fcc Co; LDA (VWN); electronic DOS g(EF): 1.207 states/eV per atom; mean Fermi speed: 3.703 10⁵ m/s; spin polarization near the Fermi level: -73.77 %; largest on-site spin moment: 1.596 μB [measured: Co (cubic close-packed (fcc), nanocrystalline, Fm-3m): ordered moment 1.8 μB (film, 21.6 nm, for Co, 300 K, SQUID magnetometry)]
wurtzite HgTe (space group P6_3mc); DFT-r2SCAN; elastic stiffness constant C44: 11.13 GPa; Poisson's ratio (Voigt–Reuss–Hill average): 0.348; polycrystalline longitudinal sound velocity: 2.741 km/s; isotropic aggregate VS: 1.322 km/s; Debye temperature ΘD from the average sound velocity: 134.5 K [measured: HgTe (F-43m): Poisson's ratio 0.344 (isotropic average of measured elastic constants), longitudinal speed of sound 2.76 km/s (298 K), Debye temperature 141 K (from elastic constants, from ultrasonic elastic constants)]
MgHg2SeTe2 (space group P3m1), on the lattice of MgCd2SeTe2; PET-MAD-S 1.6 (machine-learned potential); bulk modulus K: 42 GPa
HP-clinoenstatite MgSiO3; SevenNet-0 (machine-learned potential); atomic volume: 11 Å^3/atom [measured: MgSiO3 (Pbca): volume 10.40 Å³/atom (diffraction)]
Pb2HgGa2O6 (space group R-3m); DFT-PBE (remark: doubtful: it includes the strain energy of another functional's geometry); formation energy from the elements: -0.9 eV atom⁻¹
LiNbO3-type ZnGeO3 (space group R3c); DFT-PBEsol; me*: 0.22 m₀
Pb5SnS4Se2 (space group C2/m), +3% uniaxial strain along [010]; PET-OMAD-S (machine-learned potential); strain energy per atom: 3.156 meV atom⁻¹; longitudinal stress in uniaxial tension (+) or compression (−): 1.286 GPa
Sr2HfSnO6 (space group P4/mmm); DFT-PBEsol (remark: doubtful: it includes the strain energy of another functional's geometry); formation energy from the elements: -2.8 eV atom⁻¹
ScAl3O6 (space group R-3); DFT (LDA); formation energy from the elements: -3.4 eV atom⁻¹
MnNbP2 (space group P-3m1), at 1.5 GPa; DFT-PBE; cell parameter a: 3.304 Å; unit-cell parameter c: 6.065 Å; D_calc: 6.077 g/cm^3; average nearest-neighbor distance ⟨dNN⟩: 2.390 Å; shortest Mn nearest-neighbour distance: 2.341 Å; longest center-to-vertex distance in the Mn coordination polyhedron: 2.341 Å
Sn2GeSiO8 (space group P2/m); DFT-PBE; hole effective mass (harmonic mean over directions): 1.430 m₀
InGa5P3As3 (space group P3m1); GW (G₀W₀@PBE); theoretical bandgap: 1.2 eV
NbS2 (space group P-3m1); GFN1-xTB (tight binding); DOS within ~0.2 eV of EF: 1.105 states/eV per atom; mean Fermi speed: 2.090 10⁵ m/s
ordered In0.2Al0.8N (space group R-3m); DFT-PBEsol; lowest ω_opt(Γ) (< 0 if imaginary): 118.2 cm⁻¹; average electronic part of the relative permittivity: 5.994; n∞ (orientational average): 2.448; birefringence Δn (ne − no): 0.059 [measured: In0.2Al0.8N (alloy, P63mc): electronic permittivity 4.57 (film, in the basal plane, 300 K, spectroscopic ellipsometry), size of the birefringence 0.068 (film, at 413 nm, optically positive, spectroscopic ellipsometry)]
PdTeSe (space group P3m1), +3% biaxial strain in the (0001) plane; DFT (LDA) (remark: doubtful); mean Fermi speed: 5.647 10⁵ m/s
SnO (space group Pmn21), -0.5% biaxial strain in the (010) plane; PBE+D3(BJ); low-frequency dielectric constant: 15 [measured: unstrained SnO (tP4, P4/nmm): static permittivity 9.72]